{"compound": "ordered Sn0.5Si0.5O2", "space_group": "Cmmm, No. 65", "system": "under biaxial strain of -3% in the (001) plane, other dimensions fixed", "method": "GGA-PBEsol", "remark": "without LO-TO splitting", "highest zone-center phonon frequency [cm⁻¹]": 915}
{"compound": "HgSr", "space_group": "Pm-3m, No. 221", "method": "GGA-PBE", "remark": "without LO-TO splitting", "highest zone-center phonon frequency [cm⁻¹]": 82}
{"compound": "Ru2LaGe2", "space_group": "I4/mmm, No. 139", "method": "GGA-PBEsol", "remark": "without LO-TO splitting", "highest zone-center phonon frequency [cm⁻¹]": 288}
{"compound": "AlN", "space_group": "Fm-3m", "system": "+1.6% biaxial strain in the (111) plane, other dimensions held", "experiment": "AlN (F-43m): highest zone-centre phonon 646 cm⁻¹ (film, infrared spectroscopic ellipsometry)", "method": "MEAM (force field)", "remark": "without LO-TO splitting", "highest zone-center phonon frequency [cm⁻¹]": 400}
{"compound": "MgSiAs2", "space_group": "R-3m", "method": "GGA-PBEsol", "remark": "without LO-TO splitting", "highest zone-center phonon frequency [cm⁻¹]": 256}
{"compound": "ordered Hg0.5Zn0.5S", "space_group": "P3m1, No. 156", "method": "GGA-PBEsol", "remark": "without LO-TO splitting", "highest zone-center phonon frequency [cm⁻¹]": 325}
{"compound": "SnGeO4", "space_group": "P2/c", "method": "r²SCAN", "remark": "without LO-TO splitting", "highest zone-center phonon frequency [cm⁻¹]": 791}
{"compound": "Ge5Si", "space_group": "Imm2, No. 44", "system": "under biaxial strain of +1.5% in the (001) plane, other dimensions fixed", "method": "DFT-LDA", "remark": "without LO-TO splitting", "highest zone-center phonon frequency [cm⁻¹]": 383}